{"formula": "AlCr2TaC2", "sg": "P63/mmc", "xc": "DFT (PBEsol)", "E_form [eV per atom]": -0.33}
{"formula": "Co2BaGe2", "sg": "I4/mmm", "xc": "PET-OMat-S (machine-learned potential)", "E_form [eV per atom]": -0.38}
{"formula": "ordered Sr0.25Ca0.75GeO3", "sg": "Pm", "xc": "SevenNet-l3i5 (machine-learned potential)", "E_form [eV per atom]": -2.21}
{"formula": "KNa2Bi", "sg": "Pmmn", "xc": "DFT (LDA)", "remark": "doubtful: it includes the strain energy of another functional's geometry", "E_form [eV per atom]": -0.42}
{"formula": "TaVCSe2", "sg": "P3m1", "xc": "r2SCAN+rVV10", "E_form [eV per atom]": -0.84}
{"formula": "FeAcNaH6", "sg": "P3m1", "xc": "hybrid DFT (HSE06)", "E_form [eV per atom]": -0.37}
{"formula": "Na2CsP", "sg": "Fm-3m", "xc": "DFT (LDA)", "E_form [eV per atom]": -0.30}
{"formula": "Mo2TaCN2", "sg": "P3m1", "xc": "MS2", "remark": "doubtful: it includes the strain energy of another functional's geometry", "E_form [eV per atom]": -0.50}
{"formula": "InSiTe3", "sg": "P-31m", "xc": "r2SCAN+D3(BJ)", "E_form [eV per atom]": -0.30}
{"formula": "Cu2AgPTe4", "sg": "I-42m", "xc": "SCAN", "remark": "doubtful: it includes the strain energy of another functional's geometry", "E_form [eV per atom]": -0.02}
{"formula": "Ni2CuSn3", "sg": "R-3c", "xc": "DFT (r2SCAN)", "E_form [eV per atom]": -0.14}
{"formula": "Pd2RuSi4", "sg": "R-3m", "xc": "DFT (r2SCAN)", "E_form [eV per atom]": -0.27}
{"formula": "CdBaCs2As2", "sg": "I4mm", "xc": "DFT (PBEsol)", "E_form [eV per atom]": -0.57}
{"formula": "ordered Mg0.5Hg0.5S0.75Te0.25", "sg": "Pmmm", "xc": "SevenNet-l3i5 (machine-learned potential)", "E_form [eV per atom]": -0.55}
{"formula": "ordered IrAl0.5In0.5O4", "sg": "P-1", "xc": "DFT (r2SCAN)", "E_form [eV per atom]": -1.52}
{"formula": "Al3Pt2Ru4Ti3", "sg": "P-3m1", "xc": "TM", "remark": "doubtful: it includes the strain energy of another functional's geometry", "E_form [eV per atom]": -0.88}
{"formula": "NiCr3", "sg": "Pm-3n", "xc": "PET-OMat-S (machine-learned potential)", "E_form [eV per atom]": 0.08}
{"formula": "C7H4Br2Se", "sg": "P21/m", "xc": "MS-PBEl", "remark": "doubtful: it includes the strain energy of another functional's geometry", "E_form [eV per atom]": 0.17}
{"formula": "HfZrPtS6", "sg": "Cm", "xc": "rVV10", "E_form [eV per atom]": -1.24}
{"formula": "EuNiSnGe2", "sg": "I4mm", "xc": "DFT (r2SCAN)", "remark": "doubtful: it includes the strain energy of another functional's geometry", "E_form [eV per atom]": -0.47}
{"formula": "NiCo3Fe12", "sg": "Pm-3m", "xc": "revTPSS", "remark": "doubtful: it includes the strain energy of another functional's geometry", "E_form [eV per atom]": -0.03}
{"formula": "cubic niobium-three-tin", "xc": "DFT (PBEsol)", "E_form [eV per atom]": -0.22, "experimental value": "NbSn0.3333 (alloy, Pm-3n): formation enthalpy -21.59 kJ/mol (298 K, Knudsen effusion mass spectrometry at high temperature)"}
{"formula": "NbMoC2", "sg": "P-62m", "xc": "DFT (PBEsol)", "E_form [eV per atom]": -0.21}
{"formula": "NiV3TiZr", "sg": "R3m", "xc": "PET-OMat-S (machine-learned potential)", "E_form [eV per atom]": -0.12}